Simulation summary

tetragonal ordered InP0.4As0.2Sb0.4 in #119 by HSEsol → theoretical min. direct gap 0.258 eV
NaAs3O4I2 in Amm2, at 4 GPa by TASK → hole effective mass (harmonic mean over directions) 0.515 mₑ
tetragonal TaCo2Ni in #119, +4.5% shear strain between [100] and [001] by r2SCAN → density of states within about 0.2 eV of the Fermi energy 0.506 states/eV per atom, ⟨vF⟩ 3.742 10⁵ m/s, spin polarisation in the vicinity of the Fermi level -34.51 %, largest local spin magnetic moment μ_spin 1.419 μB, strain energy 11.37 meV/atom, shearing stress 6.649 GPa
trigonal Ba3Fe2PbO9 in #164 by PBEsol → density of states within about 0.4 eV of the Fermi energy 0.292 states/eV per atom, spin polarisation in the vicinity of the Fermi level -29.62 %, largest local spin magnetic moment μ_spin 2.995 μB
tetragonal Nb6MoPd in #139, -1.5% biaxial strain in the (110) plane, other dimensions held by SOGGA → density of states within about 0.2 eV of the Fermi energy 0.761 states/eV per atom
orthorhombic CH3SiNO in #62, +2% biaxial strain in the (001) plane by HSE06+D3 → longest N bond length in the first coordination shell 1.192 Å, ε⊥ (normal to the (001) plane) -2.677 %
tetragonal TiVO4 in #109, -1% uniaxial strain along [100] by PBEsol → density of states within about 0.4 eV of the Fermi energy 0.331 states/eV per atom, spin polarisation in the vicinity of the Fermi level 80.33 %, largest local spin magnetic moment μ_spin 0.979 μB, strain energy 1.292 meV/atom, applied uniaxial stress (σ > 0 for tension) -3.874 GPa
monoclinic Zr2CoGe2 in #12 by MACE-MPA-0 (machine-learned potential) → bulk modulus B0 141 GPa
orthorhombic BaPb2Te2Se in #71 by AK13 → theoretical min. direct gap 2.026 eV
orthorhombic Pb2SiO4 in #62 by DD-RSH-CAM → theoretical min. direct gap 5.265 eV
orthorhombic Co2PtAl3 in #65 by MACE-MPA-0 (machine-learned potential) (remark: doubtful: it relaxed to a cell whose proportions differ from the given one's by over 8%; without LO-TO splitting) → highest Γ-point phonon frequency 342 1/cm
In3GaPAs3 in Cm by PBEsol → atomic volume 26.0 Å³/atom
rhombohedral Ge5Si8C in #160, -2% biaxial strain in the (0001) plane by MACE-MPA-0 (machine-learned potential) → strain energy 9.066 meV/atom, average of the two in-plane principal stresses (tension taken as positive) -3.685 GPa
hexagonal ZrS2 in #186, +1% biaxial strain in the (0001) plane by rev-vdW-DF2 → electron effective mass 0.69 mₑ
cubic Ne in #229, +3% biaxial strain in the (001) plane, other dimensions held by TASK → theoretical min. direct gap 17.48 eV [measured: unstrained Ne (Fm-3m): optical gap 17.59 eV (n=1 exciton in vacuum-ultraviolet absorption)]
trigonal ordered In0.875Ga0.125Se0.5S0.5 in #156, at 2 GPa by r²SCAN+D3(BJ) → atomic volume 25.8 Å³/atom